Calculated properties

Within HSE06, trigonal InGa2PAs2 in P3m1, trigonal (uniaxial ε_[11-20] = +3%, ε_⊥ = 0) (remark: doubtful: the step to a band edge, which was taken from another method's bands, may not hold here) is found to have a calculated minimum direct energy gap of 0.286 eV.

CaPbRu2O6 in I-42m was studied in PBE (remark: doubtful), where its cell volume per atom equals 12.1 Å³ per atom.

Within PBEsol, a two-dimensional crystal of Sn2Ge2Se5S3 is found to have an electron effective mass of 0.36 m0.

Within PBE+U, rhombohedral Mg3Zn2O5 in R-3m, rhombohedral is found to have an electron effective mass of 0.31 m0.

Within SevenNet-0 (machine-learned potential), orthorhombic WTiO4 in Cmmm, orthorhombic (remark: doubtful: it relaxed to a cell whose proportions differ from the given one's by over 8%; without LO-TO splitting) is found to have a highest optical phonon frequency at Γ of 670 cm^-1.

Within revPBE, trigonal GaBP2 in P3m1, trigonal is found to have a B_0 of 99 GPa.

hexagonal TiMo2C3 in P-6m2, hexagonal was studied in SevenNet-l3i5 (machine-learned potential), where its B_0 equals 331 GPa.

hexagonal Cu2NiSe3 in P-6m2, hexagonal was studied in HSEsol, where its largest single-site spin moment (m_max) equals 1.366 μ_B.

rhombohedral Sn2SSe in R-3m, rhombohedral was studied in PBE, where its unit-cell parameter a equals 4.211 Å, its length of lattice vector c equals 20.62 Å, its mass density equals 5.483 g/cm³ and its average distance from each atom to its closest neighbor equals 2.957 Å.

Within PBE, B19 TiPd in Pmma, orthorhombic is found to have a cell volume per atom of 15.7 Å³ per atom. Measurements on TiPd (Pm-3m) find a volume of 16.08 Å³/atom (diffraction).

Within MACE-MPA-0 (machine-learned potential), cubic Li2LaCd in Fm-3m, cubic is found to have a longitudinal wave speed c_L in a polycrystal of 2.731 km/s, a shear sound speed (polycrystalline) of 1.391 km/s and a Debye temperature from elastic wave velocities of 162.1 K.

Within PBE, a two-dimensional crystal of InGaTe2 (remark: doubtful) is found to have an ionization potential of 5.35 eV.

rhombohedral La5YO9 in R3, rhombohedral was studied in PBE, where its cell volume per atom equals 16.2 Å³ per atom.

Within TPSS, orthorhombic TiSiO4 in Imm2, orthorhombic (remark: doubtful) is found to have an electron effective mass of 5.78 m0.

Within revPBE, a sheet of GeBi2Te4 (+6% biaxial strain in its plane) is found to have a calculated band gap of 0.00 eV.

orthorhombic In2GaAlAs4 in Pmm2, orthorhombic (+1.5% biaxial (100) strain at constant perpendicular cell length) was studied in PBE, where its E(ε) − E(0) equals 4.316 meV per atom and its average in-plane stress (tensile positive) equals 1.787 GPa.

orthorhombic Ru3IrO8 in Cmmm, orthorhombic (-2% biaxial strain parallel to (010)) was studied in r²SCAN, where its electronic DOS in a window of about ±0.4 eV centered on the Fermi energy equals 0.484 states/eV per atom, its E(ε) − E(0) equals 20.36 meV per atom and its average in-plane stress (tensile positive) equals -15.67 GPa.

Within LDA, trigonal AgScO2 in P3m1, trigonal (remark: doubtful: the cell is unstable against strain in DFT) is found to have a C11 of 148.7 GPa, a C12 of 116.8 GPa, a C13 of 87.45 GPa, a C33 of 148.8 GPa and a C44 of -40.68 GPa.

Within PBEsol, trigonal CdMg3S3Te in P3m1, trigonal is found to have a mass density of 3.331 g/cm³, an average distance from each atom to its closest neighbor of 2.500 Å, a unit-cell parameter a of 4.172 Å, a length of lattice vector c of 13.53 Å and an average nearest-neighbor distance at the 4-coordinate Mg site of 2.561 Å.

Within LAK, rhombohedral In5Cl9 in R-3c, rhombohedral (+2.4% biaxial strain parallel to (0001)) is found to have an electron effective mass of 0.66 m0.

Within LAK, Mo4GaSe8 in F-43m (remark: doubtful) is found to have an electronic DOS in a window of about ±0.4 eV centered on the Fermi energy of 0.335 states/eV per atom and an electron spin polarization in an energy window around E_F of -57.40 %.

Within PBE, AuAlTi2O6 in Pmm2 (at 10 GPa) is found to have a calculated band gap of 0.95 eV.

Within EAM (force field), cubic TiAl3 is found to have a cell volume per atom of 16.6 Å³ per atom.

rhombohedral InGaPSb in R3m, rhombohedral (uniaxially strained by +1.5% along [0001]) was studied in SevenNet-l3i5 (machine-learned potential), where its cell volume per atom equals 28.4 Å³ per atom.